formula; symmetry; case; experiment; functional; remark; result
Al2BP3; I-4m2; +4.5% shear strain between [001] and [110]; -; HSE; -; calculated band gap 1.54 eV
In6P4SbAs; Cm; +3% biaxial strain in the (010) plane, other dimensions held; -; r²SCAN; -; lowest optical phonon at the zone centre (negative if imaginary) 40.16 cm⁻¹
BaSrCa2Ge2; Pmn21; -; -; r²SCAN; -; formation energy -0.72 eV/atom
TaV₅C₃; R3; -; -; GGA-PBEsol; without LO-TO splitting; highest zone-center phonon frequency 737 cm-1
Ba₅In; P4/mmm; +1.2% isotropic strain within the (100) plane; -; MACE-MPA-0 (machine-learned potential); without LO-TO splitting; highest zone-center phonon frequency 83 cm-1
Ti₂Sn; P6₃/mmc; -; -; PBEsol+SOC; -; density of states within about 0.2 eV of the Fermi level 0.645 states/eV per atom
SrBe₂PAs; I4mm; -; -; PET-OMAD-S (machine-learned potential); -; bulk modulus 73 GPa
L12 TiIr3; Pm-3m; +2% biaxial strain in the (111) plane; unstrained TiIr3 (Pm-3m): volume = 14.36 Å³/atom (diffraction); HSE; -; volume 14.5 Å³/atom
Li₂RuBr₆; R-3; -; -; rVV10; -; volume 24.7 Å³/atom
Ba2Ca2IBr7; Cm; on the lattice of Sr2Ca2IBr7; -; rVV10; without LO-TO splitting; highest zone-center phonon frequency 215 cm-1
Au2B; Pnnm; -; -; GGA-PBEsol; -; formation energy 0.49 eV/atom
Mg₂Sc₂Zn; I4/mmm; -; -; GGA-PBEsol; doubtful: it relaxed to a cell whose proportions differ from the given one's by over 8%; "density of states within about 0.4 eV of the Fermi level 0.873 states/eV per atom; highest zone-centre vibration of the computed cell 241.8 cm⁻¹"
ScRhAu₂; I4/mmm; -; -; GGA-PBEsol; -; "elastic constant C13 133.0 GPa; elastic constant C33 234.3 GPa; elastic constant C44 88.33 GPa; Drude plasma energy (mean over directions) 3.367 eV; Drude plasma energy (in the basal plane) 2.719 eV; Drude plasma energy (along c) 4.386 eV"
La₃MgN; P4/mmm; -; -; DFT-LDA; -; density of states within about 0.2 eV of the Fermi level 0.864 states/eV per atom
AgNaCdSiS4; I-4; -; -; HSE; -; "elastic constant C13 38.88 GPa; elastic constant C33 71.83 GPa; elastic constant C44 16.27 GPa; Poisson's ratio (Hill average) 0.351; longitudinal speed of sound in a polycrystal 4.476 km/s; transverse speed of sound in a polycrystal 2.144 km/s"
TiGeO4; I-4m2; -; -; HSE; -; calculated band gap 4.04 eV